orthorhombic CdSb2Sr2 (Cmc21, orthorhombic) (-1% strain applied along the [001] axis) was studied in HSE06, where its computed band gap equals 1.22 eV.

Within r2SCAN+D4, α-tetrafluoromethane (under 1 GPa pressure) is found to have a volume per atom of 11.4 A^3/atom. In the lab, CF4 (C2/c) at ambient pressure shows a volume of 13.28 Å³/atom (diffraction).

rhombohedral OSe3Sr4 (R-3m, rhombohedral) was studied in optPBE-vdW, where its formation energy per atom equals -2.27 eV atom⁻¹.

tetragonal AlLiO4Zn2 (I-42m, tetragonal) was studied in r2SCAN+D4, where its computed Eg (direct) equals 3.102 eV.

Within HSE06, rhombohedral H6PdSr (R-3m, rhombohedral) is found to have a computed Eg (direct) of 3.551 eV.

Within HSE06, Mg2Y3Ag (P4/mmm) (on the lattice of Mg2Sc3Ag) is found to have a DOS near EF (about ±0.2 eV) of 0.596 states/eV per atom.

trigonal Cd3Ga2 (P-3m1, trigonal) was studied in r²SCAN (remark: without LO-TO splitting), where its highest-frequency Γ mode without LO–TO splitting equals 139 cm^-1.

Within r²SCAN, cubic AuPd7 (Fm-3m, cubic) is found to have an a-axis length of 7.871 Å, a theoretical density of 12.83 g/cm3 and a nearest-neighbor distance averaged over all atoms of 2.783 Å.

Within PET-OMat-S (machine-learned potential), monoclinic Ag2S2SiTe2Zn (C2, monoclinic) is found to have a bulk modulus K of 44 GPa.

rhombohedral AgCl6InLi2 (R3, rhombohedral) was studied in PBEsol, where its volume per atom equals 21.1 A^3/atom.

Al6As5Sb (P-4m2) was studied in LDA (remark: doubtful), where its directionally averaged hole effective mass (harmonic mean) equals 0.237 m₀.

A15 GaNb3 was studied in mBEEF, where its formation energy per atom equals -0.25 eV atom⁻¹.

BeZnS2 (I-42d) was studied in PET-OMAD-S (machine-learned potential), where its softest optical mode frequency at q = 0 (negative if unstable) equals 112.7 cm^-1, its orientation-averaged phonon thermal conductivity at 300 K equals 21.35 W/m-K, its 300 K lattice thermal conductivity (LTC) transverse to the c axis equals 21.88 W/m-K, its phonon thermal conductivity along the c-axis at 300 K equals 20.30 W/m-K and its average κL at 300 K (isotopically pure) equals 22.79 W/m-K.

Within PBEsol, Al5NP4 (I-4) is found to have a volume per atom of 17.9 A^3/atom.

tetragonal K2S4SnSr (I-42m, tetragonal) (-3% equibiaxial strain in (001)) was studied in r²SCAN, where its E(ε) − E(0) equals 8.634 meV/atom and its average in-plane stress (tensile positive) equals -1.826 GPa.

Within HSE06, rhombohedral Al2Ga3N4P (R3m, rhombohedral) (+0.5% equibiaxial strain in (10-10)) is found to have a DOS near EF (about ±0.2 eV) of 0.049 states/eV per atom, an E(ε) − E(0) of 0.702 meV/atom and an average in-plane stress (tensile positive) of 1.678 GPa.

rhombohedral InKO2 (R-3m, rhombohedral) was studied in SevenNet-l3i5 (machine-learned potential), where its volume per atom equals 15.1 A^3/atom.

Within HSE06, tetragonal Cu2S4SiSr (I-42m, tetragonal) is found to have a volume per atom of 20.0 A^3/atom.

trigonal AlAs6BGa4 (P3m1, trigonal) was studied in r²SCAN (remark: doubtful: the gap is so narrow that the bands may be inverted), where its me* equals 0.09 m₀.

CaF2-type cobalt disilicide was studied in HSE06, where its DOS near EF (about ±0.4 eV) equals 0.231 states/eV per atom.

Within PBEsol, monoclinic B2O4Pd (C2/c, monoclinic) (with the lattice vectors of ZnB2O4) is found to have a computed band gap of 0.00 eV.

Within PET-MAD-S 1.6 (machine-learned potential), tetragonal AgAu2Mg2Ti2Zn (P-4m2, tetragonal) is found to have a softest optical mode frequency at q = 0 (negative if unstable) of 20.25 cm^-1.

Within rSCAN, tetragonal Al6AsP5 (P-4m2, tetragonal) (-1.6% strain applied along the [001] axis) is found to have a computed Eg (direct) of 1.723 eV.

Within r²SCAN, orthorhombic Cu2PtRu3Sc3Zr3 (Imm2, orthorhombic) is found to have a bulk modulus K of 150 GPa.

ZrSn2 (Fddd) was studied in PBEsol, where its computed band gap equals 0.00 eV.

tetragonal MoSnW (I4/mmm, tetragonal) (under 1.5 GPa pressure) was studied in LDA (VWN), where its DOS near EF (about ±0.2 eV) equals 0.353 states/eV per atom.

Within OFR2, rhombohedral Al4SSb4Zn (R3m, rhombohedral) is found to have a volume per atom of 27.3 A^3/atom.

rhombohedral As2BrCa4H (R-3m, rhombohedral) was studied in rev-vdW-DF2, where its directionally averaged hole effective mass (harmonic mean) equals 0.704 m₀.

Within PET-OMAD-S (machine-learned potential), monoclinic Al3As4Ga2InSb2 (Cm, monoclinic) (+1.5% strain applied along the [100] axis) is found to have a softest optical mode frequency at q = 0 (negative if unstable) of 36.10 cm^-1.

Within AM05, monoclinic Ca4CuO6Zn (C2/m, monoclinic) (remark: doubtful: it includes the strain energy of another functional's geometry) is found to have a formation energy per atom of -2.29 eV atom⁻¹.

Within PBEsol, cubic AlNbO6Pb2 (Fm-3m, cubic) is found to have a softest optical mode frequency at q = 0 (negative if unstable) of 15.83 cm^-1, a mean electronic dielectric constant ε∞ of 6.857, a zero-frequency electronic refractive index (directional average) of 2.619 and a refractive index difference ne − no of 0.000.

monoclinic BiNa2Te4Y (P2/m, monoclinic) was studied in mBJ (remark: doubtful), where its me* equals 0.27 m₀.